Sr3Ca3Pb10 (space group C2), on the lattice of Sr3Ca3Sn10 / DFT-HSE06 / computed band gap 0.0 eV
Bi2Te3-type In₂Te₃, under 2 GPa pressure / HSE06+D3(BJ) / computed band gap 0.0 eV [measured: In2Te3 (sphalerite, high-temperature, F-43m) at ambient pressure: band gap 1.0 eV (298 K, approximate)]
MnP-type VS, +1.6% axial strain in the [100] direction / DFT-PBEsol / computed band gap 0.0 eV
ordered Cs₁.₅Rb₁.₅Bi (space group No. 156) / DFT-PBEsol / density of states within about 0.2 eV of the Fermi level 0.567 states/eV per atom
V₂PdAuS₄ (space group No. 164) / MGGAC / density of states within about 0.4 eV of the Fermi level 0.394 states/eV per atom
palmierite-type Ba3Nb2O8 (space group R-3m) / SG4 / hole mass (harmonic mean over directions) 1.571 m_e
Zn₂ScAl₃O₈ (space group No. 8) / DFT-r2SCAN / formation energy -2.9 eV/atom
C₈H₁₂O₄ (space group No. 2), under 4 GPa pressure / HSE06+D3(BJ) / computed band gap 4.9 eV
C₁₃H₉NSe (space group No. 19), under 4 GPa pressure / HSE06+D3(BJ) (remark: doubtful: the cell isn't fully relaxed) / volume 9 Å³/atom [measured: C13H9NSe (P212121) at ambient pressure: volume 10.91 Å³/atom (163 K, diffraction)]
Mg₃CrO₆ (space group No. 146) / DFT-r2SCAN / bulk modulus 135 GPa
M-Nb₂O₅, -2% axial strain in the [110] direction / DFT-PBEsol / lowest optical phonon at the zone centre (negative if imaginary) -114.0 cm⁻¹
K₂PdHg₂Cl₈ (space group No. 12), under biaxial strain of -1.5% in the (100) plane / GLLB-SC (remark: doubtful) / electron effective mass 2.27 m_e
Hf2PdZn (space group Fm-3m) / DFT-r2SCAN / volume 18 Å³/atom
Sr₂CaBr₆ (space group No. 12), -1.5% axial strain in the [001] direction / HSE06+D3 / computed band gap 5.4 eV
Ca₆MoW₃O₁₈ (space group No. 146) / DFT-r2SCAN / density 4.939 g/cm³ / mean distance to the nearest neighbour 1.972 Å / lattice constant a 9.660 Å / lattice constant c 14.68 Å / mean distance from the Ca site to its 12 nearest neighbours 2.978 Å
BaYCu2Si2 (space group P-3m1), on the lattice of BaYCu2Ge2 / DFT-PBEsol / density of states within about 0.2 eV of the Fermi level 0.419 states/eV per atom